Calculations on orthorhombic AlPt$_{5}$ (010) [Cmmm] (11.7 Å slab) with BEEF-vdW (remark: doubtful) yield a density of states within about 0.2 eV of the Fermi energy of 0.893 states/eV per atom.
Calculations on rhombohedral BiInCs$_{2}$I$_{6}$ [R$\bar{3}$] with DFT-HSE06 yield a calculated largest spacing between adjacent energy levels near the Fermi level of 1.421 eV and a calculated energy gap between occupied and unoccupied states of 1.421 eV.
With DFT-r2SCAN, we obtain for the (001) surface of Ti2Sn [I4/mmm] (9.0 Å film) a γ$_{surf}$ of 2.76 J/m^2.
Calculations on monoclinic IrSb$_{2}$ (010) [P2$_{1}$/c] (6.6 Å slab) with DFT-r2SCAN yield a nearest-neighbor distance averaged over all atoms of 2.583 Å, a film thickness (nucleus to nucleus) of 5.172 Å and a shortest interatomic distance of 2.537 Å.
With DFT-HSE06, we obtain for a neutral germanium vacancy (site 1 of 11) in orthorhombic SnGe$_{15}$ [Amm2] (supercell size: 32 atoms, chemical potential limit: Sn-rich) (remark: doubtful: it includes the strain energy of another functional's geometry) a ΔE$_{f}$ of 2.95 eV.
Calculations on rhombohedral NiTi$_{3}$S$_{6}$ (11$\bar{2}$0) [R$\bar{3}$] (11.5 Å slab) with r2SCAN+rVV10 (remark: doubtful: it includes the strain energy of another functional's geometry) yield a γ$_{surf}$ of 0.84 J/m^2.
Calculations on tetragonal NiDySb$_{2}$ [P4/nmm] with PBEsol+SOC yield a net spin moment of 1.16 μ_B/atom.
With DFT (LDA), we obtain for monoclinic InTlK$_{4}$Cl$_{6}$ [C2/m] an enthalpy of mixing ΔH$_{mix}$ from the Immm end members K$_{2}$TlCl$_{3}$ and K$_{2}$InCl$_{3}$ of -0.109 meV atom⁻¹.
With optB88-vdW, we obtain for neutral antisite tin on the silicon sublattice (next to 1 Ge, 2 Si and 1 Sn) in monoclinic Si$_{5}$Ge$_{4}$Sn [C2] (simulation box of 40 atoms) a calculated largest spacing between adjacent energy levels near the Fermi level of 0.528 eV and a calculated energy gap between occupied and unoccupied states of 0.528 eV.
Calculations on Ba4Sr2Ca3 [C2/m] with DFT-PBEsol yield an E$_{form}$ of 0.02 eV per atom.
Calculations on a neutral sulfur vacancy (site 2 of 3) in trigonal Mn$_{2}$TiS$_{6}$ [P$\bar{3}$m1] (simulation box of 36 atoms) with DFT-HSE06 yield a net spin magnetic moment per cell of 26 Bohr magnetons and a largest local magnetic moment (spin contribution) of 3.643 Bohr magnetons.
With DFT-r2SCAN, we obtain for orthorhombic InTi$_{5}$ (010) [Amm2] (8.8 Å slab) a γ$_{surf}$ of 1.80 J/m^2.
With DFT-r2SCAN, we obtain for Br substituting for S (site 4 of 4) in RbIn5S8 [C2/m] (1 in 16) a length of lattice vector a of 19.49 Å, a lattice parameter b of 3.861 Å, a c-axis lattice parameter of 9.613 Å, a doped-site bond distance d$_{avg}$, averaged over the 3 nearest neighbours of 2.948 Å and a ΔV$_{atom}$/V$_{atom}$ of 2.926 %.
Experimentally, Fe2NiGa (F-43m) has a saturation moment per atom of 1.222 μB (inverse Heusler, Hg2CuTi type, SQUID magnetometry). Calculations on Fe2NiGa [F-43m] with DFT-r2SCAN yield a net spin moment of 1.32 μ_B/atom.
With DFT-r2SCAN, we obtain for the (0001) surface of NbMo3 [R-3m] (4.6 Å film) an E$_{vac}$ − E$_{F}$ of 3.57 eV.
With B3PW91, we obtain for HfGe3O8 [P2/m] a calculated largest spacing between adjacent energy levels near the Fermi level of 3.641 eV and a calculated energy gap between occupied and unoccupied states of 3.641 eV.
With BLYP, we obtain for selenium incorporated on the phosphorus sublattice (7-fold site) in hexagonal Ru$_{12}$Sc$_{2}$P$_{7}$ [P$\bar{6}$] (site fraction 1/14) a density of states within about 0.4 eV of the Fermi energy of 0.491 states/eV per atom.
Calculations on a neutral Mg vacancy (next to 2 Ag, 8 Ca and 4 Mg) in Ca3Mg2Ag [C2/m] (36-atom cell) with DFT-r2SCAN yield a density of states within about 0.4 eV of the Fermi energy of 0.762 states/eV per atom.
With DFT-r2SCAN, we obtain for Heusler InAu$_{2}$Dy a density of states within about 0.2 eV of the Fermi energy of 2.115 states/eV per atom, a ⟨v$_{F}$⟩ of 1.946 10⁵ m/s, a spin polarization P close to the Fermi level of -80.43 % and a largest local magnetic moment (spin contribution) of 4.679 Bohr magnetons.
Calculations on Ti4CrN5 [I4/mmm] with MACE-MPA-0 (machine-learned potential) (remark: not the ground state) yield an E$_{form}$ of -1.51 eV per atom.
Calculations on bismuth incorporated on the tellurium sublattice (6-fold site) in rhombohedral Te$_{4}$O$_{9}$ [R$\bar{3}$] (site fraction 1/8) with r2SCAN+D3(BJ) yield a net spin magnetic moment per cell of 0.999 Bohr magnetons and a largest local magnetic moment (spin contribution) of 0.072 Bohr magnetons.
With DFT-HSE06, we obtain for tetragonal PtRh$_{4}$Ti$_{5}$ (101) [P4/mmm] (5.7 Å slab) a calculated E$_{g}$ of 0.00 eV.
With DFT-PBEsol, we obtain for monoclinic SnPd$_{6}$Mg$_{5}$ (001) [P2/m] (19.9 Å slab) a density of states within about 0.2 eV of the Fermi energy of 0.415 states/eV per atom.
Calculations on Pb6STeSe4 [Cm] with DFT-HSE06 yield a ρ of 8.011 g/cm^3, a nearest-neighbor distance averaged over all atoms of 3.046 Å, a length of lattice vector a of 22.76 Å, a lattice parameter b of 4.378 Å, a c-axis lattice parameter of 7.582 Å and an angle between the a and c axes of the conventional cell of 109.4 °.